DFT results

- Fe3Rh4In (space group Pmmm): PBEsol DOS at E_F 0.997 states/eV per atom, near-E_F spin polarization -78.99 %, highest spin magnetic moment among all atomic sites 3.164 μ_B
- Ni₂Au₂CdGe (space group P6̄m2): PBEsol calculated E_g 0.00 eV
- ordered Ta₀.₄Nb₀.₆N (space group C2/m): LDA (remark: doubtful: it includes the strain energy of another functional's geometry) heat of formation -1.60 eV per atom
- ordered Sn₀.₂₅Ge₀.₇₅ (space group P3m1), [11̄00]–[0001] shear strain: +3%: MACE-MPA-0 (machine-learned potential) total energy per atom referenced to zero strain 2.091 meV per atom, shearing stress 0.845 GPa
- monoclinic NaOH, under biaxial strain of -1% in the (001) plane: PBE+D4 conduction-band effective mass 0.48 mₑ
- Cd₂ZnS₃ (space group I4̄m2), under biaxial strain of -3% in the (001) plane: Stillinger-Weber (force field) V/N 22.2 Å³/atom
- Cu₂ZnSnSe₄ (space group I4̄2m), under biaxial strain of -0.8% in the (001) plane: LDA total energy per atom referenced to zero strain 0.690 meV per atom, average in-plane normal stress (+ tensile, − compressive) -0.607 GPa
- periclase (MgO): rVV10 V/N 9.6 Å³/atom; vs lab value: volume = 9.35 Å³/atom (300 K, diffraction)
- hexagonal Pd2Ge (space group P-62m): PBEsol electronic DOS in a window of about ±0.2 eV centered on the Fermi energy 0.239 states/eV per atom
- fcc Au: r2SCAN bulk modulus 156 GPa; vs lab value: bulk modulus = 166 GPa (298 K)
- SrI₂ (space group Pnma): PET-MAD-S 1.6 (machine-learned potential) V/N 43.3 Å³/atom; vs lab value: volume = 42.38 Å³/atom (diffraction)
- MoO₃ (space group Ama2): PBE (remark: doubtful) conduction-band effective mass 0.89 mₑ
- In₂B₂SbAs₂P (space group Pmm2): PET-OMat-S (machine-learned potential) V/N 21.4 Å³/atom
- half-Heusler LiZnP: HSE06@PBE calculated E_g 1.91 eV; vs lab value: band gap = 2.04 eV (half-Heusler)
- FeCoPtNi (space group Pm): PBEsol V/N 11.9 Å³/atom
- SnSiO4 (space group I41md): PBEsol bulk modulus 216 GPa
- PtCu₃Sn₄ (space group P2/m), under biaxial strain of -2% in the (010) plane: PBE longest Sn–neighbour distance in the first coordination sphere 2.766 Å, out-of-plane strain ε_⊥ for the (010) orientation 2.318 %
- VTaNb₂N₄ (space group P3m1), ordered, space group P3m1, 14% unlike pairs: PBEsol V/N 10.1 Å³/atom
- VNb₃N₄ (space group R3̄m), pressurized to 10 GPa: PET-OMat-S (machine-learned potential) V/N 10.1 Å³/atom
- AgPt₃Au₂ (space group C2), under biaxial strain of -0.8% in the (001) plane: PBEsol electronic DOS in a window of about ±0.2 eV centered on the Fermi energy 0.736 states/eV per atom, total energy per atom referenced to zero strain 1.924 meV per atom, average in-plane normal stress (+ tensile, − compressive) -2.428 GPa
- ZnSnO2 (space group P4mm): HSE06@PBE calculated E_g 2.28 eV
- LuScSi₂O₇ (space group C2): SevenNet-l3i5 (machine-learned potential) (remark: without LO-TO splitting) ω_max(Γ) 1065 cm^-1
- Ga2AlPAs2 (space group I-4m2): LDA V/N 21.6 Å³/atom
- Ba2ZrTiO6 (space group P4/mmm): HSE06 calculated minimum direct band gap 3.490 eV
- Hf2TiO6 (space group P-3m1): r2SCAN (remark: doubtful: it includes the strain energy of another functional's geometry) heat of formation -3.58 eV per atom
- InGa6Sb7 (space group R3m), -1% uniaxial strain along [11-20]: PBE V/N 30.8 Å³/atom
- GeS₂, 2D sheet, in-plane uniaxial ε = -1.5%, ⊥ shortest lattice translation: HSE06@PBE ionization energy 6.15 eV
- ScZnInO₄ (space group R3m), under uniaxial strain of -0.8% in the [112̄0] direction: PBE0 calculated minimum direct band gap 4.213 eV
- Zn₃N₂O₈ (space group P2₁/c): SCAN conduction-band effective mass 0.40 mₑ
- VSn₃S₈, 2D sheet: PBEsol (remark: doubtful) electronic DOS in a window of about ±0.2 eV centered on the Fermi energy 0.507 states/eV per atom
- In₂GaAs₃ (space group Imm2), [001]–[100] shear strain: +6.75%: PBE ⟨d_NN⟩ 2.539 Å, shortest In–X distance (X in the first shell) 2.632 Å, longest In–neighbour distance in the first coordination sphere 2.695 Å
- YGaO3 (space group R3c): HSE06 calculated minimum direct band gap 5.182 eV